Computed values

DFT-HSE06 run on AlNiP, (110) slab, approximately 12 Å thick, indexed in the ordered unit cell, with In on the outermost Al sites finished: calculated Eg = 0.00 eV
HISS run on AuCuO2 in No. 194, (10-10) surface plane, 12.9 Å thick film finished: net spin moment = 0.32 μB per atom
DFT-HSE06 run on PbSbO2I in No. 11 finished: calculated direct band gap = 3.231 eV, hole effective mass (harmonic mean over directions) = 1.056 m₀; vs observed: PbSbO2I (alloy, I4/mmm): band gap = 2.48 eV (UV/Vis diffuse reflectance)
DFT-PBEsol run on Ni3Cu4 in I4/mmm, neutral Cu vacancy (site 2 of 2), 35-atom cell (remark: doubtful) finished: spin polarization near the Fermi level = -24.81 %, net μ_spin per cell = 4.338 Bohr magnetons
vdW-DF3-opt1 run on NiZr5Sb3 in No. 193 finished: average DOS within approximately ±0.4 eV of the Fermi level = 0.683 states/eV per atom
DFT-PBEsol run on Zr2TiNbN4 in P4mm finished: lowest zone-center optical phonon frequency (negative if imaginary) = 132.0 cm⁻¹
PET-OMat-S (machine-learned potential) run on Mg4RbCs3P4 in No. 107 finished: enthalpy of formation = -0.63 eV atom⁻¹
rVV10 run on TiHfSe3Te in No. 11, Ta_Ti, 1 out of 4 finished: average DOS within approximately ±0.4 eV of the Fermi level = 0.465 states/eV per atom